First-principles data

hybrid DFT (HSE06) gives a V_Mg^× center (site 2 of 2) in ordered Mg0.4Zn0.6S0.2Se0.8 in R3m, #160 (40-atom simulation cell) a calculated largest gap near EF of 1.856 eV, a calculated highest occupied to lowest unoccupied eigenvalue gap of 0.075 eV, a total magnetization of the cell of 2 Bohr magnetons and a highest spin magnetic moment among all atomic sites of 0.315 Bohr magnetons.
RS-DDH gives an Ag_Cu^× center in AgCu2VSe4 in P-42m, #111 (32-atom simulation cell) a calculated largest gap near EF of 1.624 eV and a calculated highest occupied to lowest unoccupied eigenvalue gap of 1.624 eV.
DFT (r2SCAN) predicts that a Zr_In center in indium arsenide (1 in every 27 substituted) has a calculated largest gap near EF of 0.246 eV and a calculated highest occupied to lowest unoccupied eigenvalue gap of 0.000 eV. Experimentally, undoped InAs (cubic, F-43m) has a band gap of 0.36 eV (300 K).
M06-2X predicts that cubic antiperovskite Ca3GeO in Pm-3m, #221 has a calculated largest gap near EF of 2.502 eV and a calculated highest occupied to lowest unoccupied eigenvalue gap of 2.502 eV. In the lab, Ca3GeO (Imma) shows a band gap of 0.8 eV (powder, diffuse reflectance).
mBEEF predicts that a neutral In vacancy in a sheet of InGeS3 (30-atom cell) has a calculated largest gap near EF of 0.890 eV and a calculated highest occupied to lowest unoccupied eigenvalue gap of 0.000 eV.
DFT-LDA gives Ag2SnSe3 in Fdd2, #43 a calculated largest gap near EF of 0.356 eV. Measurements on Ag2SnSe3 (phase not stated) find a band gap of 0.81 eV (293 K, photoelectric measurements).
HSE06+D3(BJ) predicts that an I_Se center (site 4 of 4) in ordered In0.375Ga0.625Te0.5Se0.5 in Pm, #6 (1 in every 8 substituted) has a calculated largest gap near EF of 1.046 eV and a calculated highest occupied to lowest unoccupied eigenvalue gap of 0.000 eV.
HISS gives calcium orthovanadate in C2/m, #12 a calculated largest gap near EF of 6.043 eV and a calculated highest occupied to lowest unoccupied eigenvalue gap of 6.043 eV. As measured, Ca3V2O8 (R3c) has a band gap of 3.55 eV (powder, UV-vis diffuse reflectance).
DSH gives a Bi_Se center in AlSeI in C2/m, #12 (1 in every 12 substituted) (remark: doubtful) a calculated largest gap near EF of 2.044 eV.
HISS gives Nb substituting for V in BaHfV2O8 in P-3m1 (1 in 6) a calculated largest gap near EF of 5.525 eV and a calculated highest occupied to lowest unoccupied eigenvalue gap of 5.525 eV.
DFT (PBEsol) gives a N_C center (site 2 of 4) in SnSi5C6 in R3, #146 (1 in every 24 substituted) a calculated largest gap near EF of 2.271 eV and a calculated highest occupied to lowest unoccupied eigenvalue gap of 0.000 eV.
hybrid DFT (HSE06) gives a P_S center (next to 4 Sc) in Sc5AgS8 in I-4m2, #119 (1 in every 16 substituted) a calculated largest gap near EF of 1.944 eV and a calculated highest occupied to lowest unoccupied eigenvalue gap of 0.000 eV.
DFT-LDA predicts that a neutral Br interstitial in Cs2SnHgBr6 in R-3 (30-atom cell) has a calculated largest gap near EF of 0.503 eV and a calculated highest occupied to lowest unoccupied eigenvalue gap of 0.000 eV.
M05 gives RbCl in R3m a calculated largest gap near EF of 6.741 eV and a calculated highest occupied to lowest unoccupied eigenvalue gap of 6.741 eV. When RbCl (rocksalt, Fm-3m) is measured, the band gap is 8.2 eV (80 K, direct, Γ15(3/2)-Γ1 interband threshold, optical absorption).
RS-DDH predicts that RbAg3Te2 in P-3m1, #164 has a calculated largest gap near EF of 2.764 eV and a calculated highest occupied to lowest unoccupied eigenvalue gap of 2.764 eV.
DD-RSH-CAM predicts that a V_Br^× center in Sr4BiTe2Br in I4/mmm, #139 (32-atom simulation cell) has a calculated largest gap near EF of 0.998 eV, a calculated highest occupied to lowest unoccupied eigenvalue gap of 0.998 eV, a total magnetization of the cell of 1 Bohr magnetons and a highest spin magnetic moment among all atomic sites of 0.030 Bohr magnetons.